| crystal | space group | system | functional | remark | result | experimental value |
|---|---|---|---|---|---|---|
| C7H5Br2NO2 | P-1 | -3% axial strain along [001] at fixed cross-section | HSE06+D3(BJ) | - | calculated band gap E_g 3.66 eV | - |
| BaMg2Hg3O6 | C2/m | - | v2-sregTM | - | calculated band gap E_g 2.20 eV | - |
| Mg3Be2Se2Te3 | Imm2 | - | r2SCAN | - | VRH shear modulus G 20.35 GPa; VRH Young's modulus 53.81 GPa; Voigt-Reuss-Hill Poisson ratio ν_VRH 0.322; v_L (polycrystal) 4.401 km/s; polycrystalline transverse sound velocity 2.256 km/s | - |
| C10H6Tl2F4N4 | C2/m | - | r2SCAN+D3(BJ) | without LO-TO splitting | highest Γ-point phonon frequency 3327 cm⁻¹ | - |
| Cd4ZnS3Te2 | Cm | - | MACE-MPA-0 (machine-learned potential) | - | bulk modulus K 45 GPa | - |
| Al4ZrGeS10 | Amm2 | - | LDA | doubtful | CBM effective mass 0.75 m_e | - |
| NaClF6 | R-3 | - | r2SCAN+D3(BJ) | doubtful: it includes the strain energy of another functional's geometry | heat of formation -1.17 eV per atom | - |
| C14H10Cl4FeO2S7 | P-1 | under an applied pressure of 4 GPa | r2SCAN+rVV10 | doubtful: the cell isn't fully relaxed | V/N 11.8 Å^3/atom | C14H10Cl4FeO2S7 (P-1) at ambient pressure: volume = 14.71 Å³/atom (296 K, diffraction) |
| Ta3Nb2C5 | Immm | (010) in-plane biaxial strain of +2.25% | PET-OMat-S (machine-learned potential) | - | V/N 11.7 Å^3/atom | - |
| AgLi2PSe4 | I-42m | - | LDA | - | heat of formation -0.52 eV per atom | - |
| CoNi4Al5 | P3m1 | under an applied pressure of 4 GPa | HSE06 | - | electronic density of states near the Fermi level (within about 0.2 eV) 0.308 states/eV per atom; spin polarisation near the Fermi level -15.07 %; maximum local spin moment 1.792 μ_B | - |
| Mg2ScTaO6 | R3 | - | r2SCAN | - | θ_D from elastic constants 615.7 K | - |
| Ga6AlInAs7Sb | Cm | under uniaxial strain of -1.5% in the [001] direction | PET-OMat-S (machine-learned potential) | - | V/N 25.0 Å^3/atom | - |
| CmO2 | Fm-3m | - | r2SCAN | - | bulk modulus K 175 GPa | - |
| ScSeCl | Pmmn | - | MACE-MPA-0+D3(BJ) (machine-learned potential) | - | V/N 24.2 Å^3/atom | - |
| Li2MgSiS2Te2 | C2 | - | r2SCAN | - | V/N 24.8 Å^3/atom | - |
| NbRhNi2 | P4/mmm | - | PET-OMat-S (machine-learned potential) | - | wavenumber of the lowest-lying optical phonon at the Brillouin zone centre (negative if imaginary) 146.3 cm⁻¹ | - |
| URu4B | P6/mmm | - | TM | - | magnetization M 0.20 μ_B/atom | - |
| Mg2Zn3Se2O3 | P1 | at the lattice parameters of Mg2Zn3S2O3 | HSE06 | - | calculated band gap E_g 2.41 eV | - |
| CrMnAs2 | Pmn21 | - | LDA | - | electronic density of states near the Fermi level (within about 0.2 eV) 0.691 states/eV per atom; spin polarisation near the Fermi level 4.47 %; maximum local spin moment 1.899 μ_B | - |
| SrO | Pm-3m | at 20 GPa | rigid-ion Morse (force field) | - | V/N 12.8 Å^3/atom | SrO (Fm-3m) at ambient pressure: volume = 14.99 Å³/atom (diffraction) |
| C14H12F12I2N2 | P-1 | under an applied pressure of 4 GPa | rVV10 | without LO-TO splitting | highest Γ-point phonon frequency 3104 cm⁻¹ | - |
| NaAgPbSe2 | P2/c | - | r2SCAN | - | V/N 27.5 Å^3/atom | - |
| Fe3Ge | Pm-3m | +1% uniaxial strain along [001] | WC | - | magnetization M 1.55 μ_B/atom | unstrained Fe3Ge (Pm-3m): net moment = 1.65 μB/atom (by magnetisation measurements) |